At the r²SCAN level, Ta5Sb4 (space group I4/m) shows a formation energy per atom of -0.20 eV/atom.
At the PBEsol level, Fe6In2B (space group P-62m) shows a formation energy per atom of 0.05 eV/atom.
At the r²SCAN level, a P_{Al}^0 center (site 1 of 2) in Ga3Al3PAs5 (space group Pmm2) (24-atom simulation cell, with respect to the elemental phases) shows an E_f of 3.17 eV.
At the PBEsol level, a Nb_{Mo} center in A15 Mo3Pt (space group Pm-3n) (sublattice concentration 1/24) shows an energy of substitution of -0.47 eV.
At the PBEsol level, a V_{Mg}^0 center in MgMn2Pd5 (space group I4/mmm) (32-atom supercell) shows a DOS near EF (about ±0.4 eV) of 0.605 states/eV per atom, a total spin magnetic moment of the cell of 0.000 μB and a largest local spin magnetic moment μ_spin of 3.752 μB.
According to vdW-DF-cx, the LiMoOsAl(110) surface (space group F-43m) (8.5 Å slab) has a DOS near EF (about ±0.2 eV) of 0.694 states/eV per atom.
When In0.2Ga0.8N (alloy, P63mc) is measured, the band gap is 2.66 eV (film, 45 nm, band-edge photoluminescence peak). According to r²SCAN, an As_{N} center (next to 2 Ga and 2 In) in ordered In0.2Ga0.8N (space group Imm2) (sublattice concentration 1/15) has a calculated largest Eg near the Fermi energy of 0.546 eV and a calculated gap between the highest occupied and lowest unoccupied levels of 0.546 eV.
According to r²SCAN, In substituting for Ga in Mg5GaSn (space group P4/mmm) (1 in 8) (remark: doubtful) has a DOS near EF (about ±0.4 eV) of 0.251 states/eV per atom.